How well do first-principles methods describe LaAsTe (Pnma)?

Volume. Calculations give 28.82 Å³/atom with r2SCANh, 28.3 Å³/atom with rev-vdW-DF2, 29.52 Å³/atom with PET-MAD-S 1.6 (machine-learned potential), 28.92 Å³/atom with r2SCAN, 28.98 Å³/atom with MACE-MPA-0 (machine-learned potential), 28.82 Å³/atom with PBE, 27.66 Å³/atom with PET-OMat-S+D3(BJ) (machine-learned potential), 28.57 Å³/atom with r2SCAN+D4, 28.91 Å³/atom with PET-OMat-S (machine-learned potential), 28.43 Å³/atom with HSE06, 27.47 Å³/atom with PBEsol, 28.46 Å³/atom with r2SCAN+rVV10 and 28.89 Å³/atom with MS-PBEl. Measurements give 28.05 Å³/atom (153 K, diffraction).